Computed values

zinc orthosilicate (I-42m); AFQMC; cohesive energy per atom: 4.942 eV per atom
SnPd$_2$Au (P4/mmm); N12 (remark: doubtful: it relaxed to a cell whose proportions differ from the given one's by over 8%); mean atomic volume: 17 Å³ per atom
Zn$_2$Co$_3$Hf (P4/mmm); PET-OMat-S (machine-learned potential); elastic stiffness coefficient c$_{44}$: 79.19 GPa; ν (Hill average): 0.314; polycrystalline P-wave velocity: 4.773 km/s; speed of sound (shear waves, polycrystal): 2.485 km/s; Θ$_D$ (elastic): 350.7 K
Al$_2$GaN$_3$ (Imm2), under uniaxial strain of +1.5% in the [001] direction; r2SCAN; longest Ga–X distance (X = first-shell neighbor): 1.964 Å; mean ε$_{trans}$: -0.511 %
Cd$_2$NiCo (P4/mmm); PET-OMat-S (machine-learned potential); mean atomic volume: 15 Å³ per atom
MgYAg2 (Fm-3m); PBEsol; DOS within ~0.2 eV of E$_F$: 0.745 states/eV per atom; average band velocity magnitude at E$_F$: 4.990 10⁵ m/s; polycrystalline shear modulus in the Voigt-Reuss-Hill approximation: 19.83 GPa; Hill Young's modulus E$_H$: 54.65 GPa; elastic stiffness coefficient c$_{11}$: 95.62 GPa; elastic stiffness coefficient c$_{12}$: 64.46 GPa
Nb$_2$Ta$_2$CN (P3m1); r2SCAN; lattice parameter a: 3.116 Å; c: 9.793 Å; density ρ: 11.57 g cm⁻³; mean nearest-neighbor separation: 2.179 Å
ZnGa$_2$In (R-3m); HSE06; mean atomic volume: 20 Å³ per atom
Ge3SnS3Se (R3m); PET-OMAD-S (machine-learned potential) (remark: without LO-TO splitting); ω$_{max}$(Γ): 259 1/cm
BaPd2Ag4 (I4/mmm); HSE06 (remark: without LO-TO splitting); ω$_{max}$(Γ): 168 1/cm
ordered Rb$_{0.5}$Na$_{0.5}$InBr$_2$ (P2/m); r2SCAN; relative permittivity ε$_r$ (electronic contribution, averaged over directions): 3.628; long-wavelength refractive index n$_∞$ averaged over polarisation directions: 1.905
Ir$_3$Cu (Cmmm), under uniaxial strain of -2.4% in the [100] direction; PBEsol (remark: without LO-TO splitting); ω$_{max}$(Γ): 242 1/cm
NbMoSeTe3 (P3m1), -3% biaxial strain in the (0001) plane; PBEsol+DMFT; largest persistent d-electron local moment in the paramagnet: 0.278 μB; max. instantaneous d moment: 1.773 μB; quasiparticle mass enhancement factor m*/m$_b$: 1.154
ordered FeRh$_3$Al$_{0.5}$Ga$_{1.5}$ (I4mm); PBEsol+DMFT; largest persistent d-electron local moment in the paramagnet: 2.985 μB; max. instantaneous d moment: 3.109 μB
Ga$_3$Ir$_2$Ti$_3$ (P-62m); BEEF-vdW; formation enthalpy: -0.6 eV per atom
TiLi$_2$N$_2$ (P-3m1); GW (G0W0@PBE); theoretical minimum direct band gap: 2.451 eV
TaLiSe$_3$ (R3c); HISS (remark: doubtful: the cells may differ in a second way, such as a distortion that only some of them made, so their differences needn't come from the stated change); theoretical E$_g$: 1.5 eV
PtMn$_3$P (P-4m2); PBEsol (remark: doubtful); maximum site-projected spin moment: 2.954 μB
trilithium vanadate (I-42m); r2SCAN; static dielectric constant: 6; vs measured: Li3VO4 (Pmn21): static permittivity = 6.65 (powder, microwave dielectric measurement)
Ag$_2$LiSO$_4$F (P-42m); HSE03+SOC; CBM effective mass: 0.51 m₀
Li2ZrP2 (P-3m1); HSE06; mean atomic volume: 17 Å³ per atom
TaLaSrBaO$_6$ (R3); LDA; formation enthalpy: -3.5 eV per atom
Cu$_3$GaSc$_2$O$_6$ (C2/m); PBEsol (remark: doubtful: it relaxed to a cell whose proportions differ from the given one's by over 8%); CBM effective mass: 0.68 m₀
silver gallium ditelluride (I-42d), under uniaxial strain of -0.75% in the [110] direction; HSE06; theoretical minimum direct band gap: 1.204 eV; ΔE vs. the undeformed cell: 0.275 meV per atom; uniaxial stress σ (positive in tension): -0.381 GPa; vs measured: unstrained AgGaTe2 (I-42d): band gap = 1.32 eV
CdHg3SSeTe2 (Cm); vdW-DF2; mean atomic volume: 36 Å³ per atom
AlCu$_4$Mg (F-43m); LDA; DOS within ~0.2 eV of E$_F$: 0.460 states/eV per atom
Sr2PtI (P21/m); r2SCAN; Θ$_D$ (elastic): 167.0 K
Au$_3$NiMg$_2$ (R-3m); r2SCAN (remark: without LO-TO splitting); ω$_{max}$(Γ): 279 1/cm
ordered AuGaTe$_{0.5}$Se$_{1.5}$ (C2); r2SCAN; mean separation ⟨d⟩ between tellurium and its 4 closest neighbors: 2.659 Å; mean separation ⟨d⟩ between selenium and its 4 closest neighbors: 2.587 Å
AgGeSeS$_2$ (C2/m), biaxial ε$_∥$ = +3%, (001) plane; HSE12s; theoretical E$_g$: 0.0 eV
Ni$_3$CoScMg (R3m); r2SCAN+rVV10; DOS within ~0.4 eV of E$_F$: 0.635 states/eV per atom; spin polarization near the Fermi level: -31.00 %; maximum site-projected spin moment: 1.655 μB; energy of mixing ΔE$_{mix}$ (reference states: MgScNi$_4$ and MgScCo$_4$, both in space group F-43m): 19.23 meV per atom
PdNiP (P-62m); HSE06; formation enthalpy: -0.4 eV per atom